Compound	Symmetry	Case	Theory	Volume [Å³/atom]	measured
AlBP₂	P6̄m2	-	LDA	16.4	-
CuBiH₄	Cmmm	under 2 GPa	r²SCAN+D3(BJ)-ATM	10.8	-
silver (Ag)	Fm3̄m	-	PBEsol	16.7	volume 16.87 Å³/atom (diffraction)
WMoN2	Pmm2	+1% uniaxial strain along [100]	r2SCAN	10.3	-
SnCdSSe	Pmm2	-	revPBE	33.6	-
HfZrO4	R-3m	at 1.5 GPa	PBEsol	10.6	-
WTiMo₂Te₈	Pmm2	uniaxially strained by -1.5% along [100]	rev-vdW-DF2	25.4	-
rutile titanium dioxide	-	-	PET-MAD-S 1.6 (machine-learned potential)	10.4	volume 10.39 Å³/atom (300 K, diffraction)
germanium dioxide (GeO₂)	I4₁/amd	-	MACE-MPA-0+D3(BJ) (machine-learned potential)	10.6	GeO2 (P42/mnm): volume 9.26 Å³/atom (diffraction)
PbSn₃S₄	R3̄m	under 6 GPa	r2SCAN	22.8	-
CaGaGeH	P3m1	-	PET-OMAD-S (machine-learned potential)	16.9	volume 17.90 Å³/atom (diffraction)
In₆AsSb₅	P3m1	biaxial ε∥ = +3%, (0001) plane	PBEsol+D3(BJ)	34.3	-
SnSi7	Pm	+0.75% biaxial strain in the (100) plane	GFN1-xTB (tight binding)	23.2	-
WSSe	P6̄m2	-	vdW-DF-cx	18.9	-
Co3Ag	Pmmm	-1.5% biaxial strain in the (001) plane	PET-OMat-S (machine-learned potential)	12.6	-
ordered W₀.₅Mo₀.₅SSe	P6̄m2	biaxial ε∥ = -1%, (0001) plane	PBE+D3(BJ)	18.2	-
PtNi₃Si₄	Pm	-	PBE	13.0	-
Rb₂K₄Ni₂O₅	P4₂/mnm	-	PBE+U	20.7	-
NaMnBi	P4/nmm	biaxial ε∥ = +1.5%, (110) plane	PBE	26.2	-
ZnIn2Se4	Aem2	-	PET-MAD-S 1.6 (machine-learned potential)	27.4	ZnIn2Se4 (I-4): volume 26.60 Å³/atom (diffraction)
NiSi2	Fm-3m	-	r2SCAN	13.0	volume 13.17 Å³/atom (diffraction)
HfZrC2	R-3m	-	SevenNet-l3i5 (machine-learned potential)	12.9	-
Ag₆AsPO₈	P23	under 8 GPa	MACE-MPA-0 (machine-learned potential)	13.6	-
ordered CdS₀.₅Se₀.₅	R3̄m	biaxial ε∥ = +1.6%, (0001) plane	PET-OMat-S (machine-learned potential)	22.7	-